Calculated properties

We ran PET-OMat-S (machine-learned potential) on tetragonal Rb2LiInCl6 (P4/mmm) and found that its formation energy is -1.7 eV per atom.
We ran GGA-PBE on monoclinic MgCu2TiO4 (C2/m) (+1% (100) biaxial strain) and found that its mean electron effective mass is 0.88 electron masses.
When cubic GdB6 (Pm-3m) is calculated with GGA-PBE, the density is 5.301 g/cm³, the mean distance to the nearest neighbour is 1.836 Å, the lattice constant a is 4.113 Å and the mean distance from the Gd site to its 24 nearest neighbours is 3.022 Å. Measurements on it find a density of 5.32 g/cm³ (cubic, theoretical density) and a = 4.13 Å (CaB6 type (D21)).
We ran GGA-PBEsol on tetragonal Sr2WTeO8 (I-4) and found that its formation energy is -2.3 eV per atom.
We ran PET-MAD-S 1.6 (machine-learned potential) on rutile SnO2 (P42/mnm) and found that its volume is 12 Å³ per atom. Experiment gives it a volume of 11.92 Å³/atom (diffraction).
We ran GGA-PBE on cubic ZrHg3 (Pm-3m) and found that its bulk modulus is 84 GPa.
We ran GGA-PBE on C15 LaNi2 (-4.5% (001) biaxial strain) (remark: without LO-TO splitting) and found that its highest zone-center phonon frequency is 248 cm⁻¹.
When tetragonal TiH2 is calculated with LDA, the density of states within about 0.2 eV of the Fermi level is 0.404 states/eV per atom and the mean Fermi velocity is 2.395 10⁵ m/s.
When TaGe2Sb (R3m) is calculated with r²SCAN+rVV10, the density of states within about 0.2 eV of the Fermi level is 0.522 states/eV per atom and the mean Fermi velocity is 3.740 10⁵ m/s.
When SnGeO4 (F-43m) is calculated with HSE, the theoretical smallest direct gap is 3.627 eV.
When B11 TiCu (at a pressure of 12 GPa) is calculated with LDA, the theoretical band gap is 0.0 eV.
We ran PBE0 on trigonal Hg4SSe2Te (P3m1) (cell parameters taken from Cd4SSe2Te) and found that its theoretical smallest direct gap is 0.724 eV.